{"formula": "SrAlGa4", "sg": "P6/mmm, No. 191", "xc": "HSE06", "atomic volume [Å3/atom]": 20.9}
{"formula": "Ba3GeO5", "sg": "P-43m, No. 215", "xc": "MS1", "atomic volume [Å3/atom]": 19.3}
{"formula": "Sr3GaO", "sg": "Pm-3m", "xc": "HSE06", "atomic volume [Å3/atom]": 27.1}
{"formula": "GaBrI2", "sg": "C2/m, No. 12", "xc": "r2SCAN+D3(BJ)", "atomic volume [Å3/atom]": 40.7}
{"formula": "AgTlTe2", "sg": "C2/m, No. 12", "experiment": "AgTlTe2 (I-4m2): volume 29.23 Å³/atom (diffraction)", "xc": "GGA-PBEsol", "atomic volume [Å3/atom]": 27.1}
{"formula": "Hg3SSe2", "sg": "P3m1", "case": "at 2 GPa", "xc": "HISS", "atomic volume [Å3/atom]": 26.8}
{"formula": "Ti3Zn2Ga", "sg": "P4/mmm", "case": "+1.5% biaxial strain in the (001) plane", "xc": "PET-OMat-S (machine-learned potential)", "atomic volume [Å3/atom]": 15.7}
{"formula": "Mo2O3", "sg": "R-3c, No. 167", "case": "[11-20] axis strained uniaxially by +0.5%", "xc": "HSE12s", "atomic volume [Å3/atom]": 10.1}